First-principles data

At the GGA-PBEsol level, ordered W0.5Mo0.5 (space group Amm2) (+1.5% uniaxial strain along [010]) shows a volume of 15.6 Å³/atom. According to PBE+D3, lutetium fluoride (LuF3) (space group P-3m1) (-2.4% uniaxial strain along [0001]) (remark: doubtful; without LO-TO splitting) has a highest zone-center phonon frequency of 506 cm-1. When unstrained LuF3 (Pnma) is measured, the highest zone-centre phonon is 528 cm⁻¹ (295 K, polarized Raman). According to EAM (force field), AgCu2Al (space group P3m1) (at 2.5 GPa) has a volume of 14.2 Å³/atom. According to PET-OMAD-S (machine-learned potential), ordered W0.25Mo0.75Te2 (space group Imm2) (remark: doubtful: it includes the strain energy of another functional's geometry) has a formation energy of -0.20 eV/atom. According to GGA-PBEsol, hcp ruthenium has a volume of 13.3 Å³/atom. When it is measured, the volume is 13.55 Å³/atom (diffraction). At the GGA-PBEsol level, TiNiAl2 (space group Fm-3m) (remark: doubtful) shows a formation energy of -0.32 eV/atom. At the r2SCAN+rVV10 level, ordered CaSn0.5Ge0.5F4 (space group P4mm) (at 1 GPa) shows a change in volume of -2.436 %. At the revPBE level, NaYBi6 (space group P4/mmm) (remark: doubtful: it relaxed to a cell whose proportions differ from the given one's by over 8%) shows a theoretical band gap of 0.00 eV. At the GGA-PBE level, CoCu2Ni (space group Cm) (remark: doubtful: it includes the strain energy of another functional's geometry) shows a formation energy of 0.10 eV/atom. According to PBE+D3, ordered In0.5Ga0.25Al0.25P (space group I-4) has a theoretical smallest direct gap of 1.702 eV. According to GLLB-SC, TlSe-type thallium indium ditelluride has a hole mass (harmonic mean over directions) of 0.342 m_e. According to PW91, SnCSi6 (space group R3m) (+1% biaxial strain in the (0001) plane) (remark: doubtful) has a density of states within about 0.2 eV of the Fermi level of 0.082 states/eV per atom. According to mBJ, Ba2BiTaO6 (space group Pmm2) (remark: doubtful) has a hole mass (harmonic mean over directions) of 1.157 m_e. At the MACE-MPA-0 (machine-learned potential) level, NbZn3 (space group Pm-3m) (on the lattice of MnZn3) shows a longitudinal speed of sound in a polycrystal of 6.537 km/s, a transverse speed of sound in a polycrystal of 3.496 km/s and an elastic Debye temperature of 480.9 K. At the r²SCAN level, WC-type NbN (space group P-6m2) (remark: without LO-TO splitting) shows a highest zone-center phonon frequency of 534 cm-1. At the rev-vdW-DF2 level, SnZr2CGe2 (space group P3m1) shows a density of states within about 0.2 eV of the Fermi level of 0.555 states/eV per atom.